DFT results

## Hf₄Zr₃Sn in Pmm2
MACE-MPA-0 (machine-learned potential) results
volume per atom: 22.6 Å³ per atom

## HfMoN₂ in P6̄m2
PET-OMAD-S (machine-learned potential) results
volume per atom: 10.7 Å³ per atom

## HfNF in F4̄3m
GGA-PBEsol results
volume per atom: 11.1 Å³ per atom

## La2NiZnBi4 in P-4m2, at 4 GPa
GGA-PBEsol results
volume per atom: 24.4 Å³ per atom

## zinc blende InP in F4̄3m
GGA-PBEsol results
volume per atom: 25.3 Å³ per atom
expt.: volume = 25.41 Å³/atom (diffraction)

## Cd₂HgSe₃ in P3m1
GGA-PBE results
volume per atom: 30.0 Å³ per atom

## ordered Zr₀.₂₅Ti₀.₇₅O₂ in C222
rigid-ion Morse (force field) results
volume per atom: 12.1 Å³ per atom

## Pd2HgCoO4 in C2/m
DFT-LDA results
volume per atom: 12.3 Å³ per atom

## rock salt YS
WC results
volume per atom: 20.5 Å³ per atom
expt.: volume = 20.65 Å³/atom (diffraction)

## ordered Cd₀.₅Zn₀.₅Te in P4̄m2
PET-OMat-S (machine-learned potential) results
volume per atom: 32.8 Å³ per atom

## Mn₂FePtNi₁₂ in Pmmm, under biaxial strain of +1% in the (010) plane
MACE-MPA-0 (machine-learned potential) results
volume per atom: 11.7 Å³ per atom

## SnZn₂O₃ in Imm2
SevenNet-l3i5 (machine-learned potential) results
volume per atom: 14.6 Å³ per atom

## Na₄TiP₂O₉ in Cmme, -1% uniaxial deformation along [001]
r²SCAN results
volume per atom: 12.8 Å³ per atom

## NbWSe₄ in P6̄m2, under biaxial strain of +2.4% in the (0001) plane
GFN1-xTB (tight binding) results
volume per atom: 19.1 Å³ per atom

## In4Al2P3As3 in Pmm2
PET-OMat-S (machine-learned potential) results
volume per atom: 25.8 Å³ per atom

## K₂CuFeCl₆ in P4/mmm
AM05 results
volume per atom: 23.2 Å³ per atom